Calculations on Sn3Ge3N8 [Pm, no. 6] with HSEsol yield a calculated widest gap near the Fermi level of 2.086 eV and a calculated gap between filled and empty levels of 2.086 eV.
Calculations on PbCaTi2O6 [Pmm2, no. 25] with HSE03 yield a calculated widest gap near the Fermi level of 3.639 eV and a calculated gap between filled and empty levels of 3.639 eV.
Calculations on Ga4As3P [P-43m, no. 215] with PBE0@PBE yield a calculated widest gap near the Fermi level of 2.253 eV and a calculated gap between filled and empty levels of 2.253 eV. Experimentally, Ga4As3P (alloy, F-43m) has a band gap of 1.72 eV (film, photoluminescence).
With DFT-PBEsol, we obtain for In substituting for Cd in MgCdS2 [R-3m] (1 in 7) a calculated widest gap near the Fermi level of 1.107 eV and a calculated gap between filled and empty levels of 0.000 eV.